DFT results

HSE06 gives CuYBaSe3 (Cmcm) a calculated band gap of 1.81 eV. Measurements on unstrained Pt3Mn (Pm-3m) find a volume of 14.83 Å³/atom (diffraction). AM05 predicts that Cu3Au-type Pt3Mn (ε_biax = +2% in the (111) plane) has a V/N of 14.8 Å³/atom. HSE06 gives Co2Pd3Mg (P-3m1) a net magnetic moment μ of 0.74 μB per atom. PBEsol predicts that Ga2ZnAuBa (I-4m2) (remark: without LO-TO splitting) has a highest optical phonon frequency at Γ of 169 cm-1. HSE06 gives Au2TiMgSi2 (P-6m2) an electronic density of states near the Fermi level (within about 0.2 eV) of 0.233 states/eV per atom and a maximum site-projected spin moment of 0.057 Bohr magnetons. PBEsol gives TaV3Si2C2 (P3m1) (remark: without LO-TO splitting) a highest optical phonon frequency at Γ of 682 cm-1. LDA gives InCu4Re (F-43m) a V/N of 12.7 Å³/atom. PET-OMAD-S (machine-learned potential) predicts that HfNbAs (P4/nmm) has a V/N of 17.6 Å³/atom. Experimentally, MnTe2 (Pa-3) has a formation enthalpy of -125 kJ/mol (at 298 K, from electromotive forces at 300–450 K). LAK predicts that MnTe2 (P-3m1) (remark: doubtful: it includes the strain energy of another functional's geometry) has a formation energy per atom of -0.27 eV atom⁻¹. vdW-DF-cx gives Mg4HgSeTe4 (Imm2) a V/N of 32.6 Å³/atom. r²SCAN+D3(BJ) predicts that F (Fmmm) (remark: doubtful: two programs disagree under rVV10) has a V/N of 14.6 Å³/atom. PBEsol+DMFT predicts that PtNiSc2Sb2 (P-4m2) has a maximum PM-phase persistent d-shell moment of 0.000 Bohr magnetons, a maximum instantaneous local moment of a d shell of 0.958 Bohr magnetons and a quasiparticle mass enhancement 1/Z of 1.046. PBEsol gives AlInB2Sb2P2 (Pmm2) a compression modulus of 80 GPa. AM05 predicts that Cs3ClI2 (P-3m1) has a directionally averaged hole effective mass (harmonic mean) of 1.864 m₀. PET-OMat-S (machine-learned potential) gives InZn2SrSi (I4mm) an arithmetic mean of the Voigt and Reuss shear moduli of 30.77 GPa, a Young's modulus E in the Hill approximation of 76.61 GPa, a stiffness matrix element C11 of 88.99 GPa, a stiffness matrix element C12 of 22.20 GPa, a stiffness matrix element C13 of 34.64 GPa and a stiffness matrix element C33 of 90.54 GPa. PBEsol predicts that NaYAs2O7 (C2) (+1% uniaxial strain along [100]) (remark: without LO-TO splitting) has a highest optical phonon frequency at Γ of 885 cm-1. r2SCAN predicts that Rh2TiNb3 (P4mm) (with the lattice vectors of Hf3TiRh2) has an average distance from each atom to its closest neighbor of 2.786 angstrom and a mean first-shell distance ⟨R⟩ for the Nb site of 3.027 angstrom. r2SCAN predicts that TaAs (I41md) has a formation energy per atom of -0.64 eV atom⁻¹. PET-MAD-S 1.6 (machine-learned potential) predicts that HgPb3Te4 (P4/mmm) has a formation energy per atom of -0.39 eV atom⁻¹. PBEsol predicts that PtCoCaO6 (P312) has a stiffness matrix element C13 of 74.56 GPa, a stiffness matrix element C33 of 108.8 GPa, a stiffness matrix element C44 of 48.12 GPa, a Voigt-Reuss-Hill Poisson ratio ν_VRH of 0.311, a longitudinal sound speed in the polycrystalline material of 5.418 km/s and a transverse acoustic velocity v_T in polycrystalline form of 2.840 km/s. revTPSS gives Ta4CN3 (Cmm2) an electronic density of states near the Fermi level (within about 0.2 eV) of 0.415 states/eV per atom. r2SCAN predicts that GaMo2C MAX phase (-1% [1-100] uniaxial strain) has a V/N of 13.2 Å³/atom. r2SCAN predicts that AuNbTiTa (P4mm) (remark: without LO-TO splitting) has a highest optical phonon frequency at Γ of 258 cm-1. HSE06 gives Ir3Nb (Pm-3m) (+3% strain along the [110] axis, no transverse cell relaxation) a softest optical mode frequency at q = 0 (negative if unstable) of 111.8 cm-1.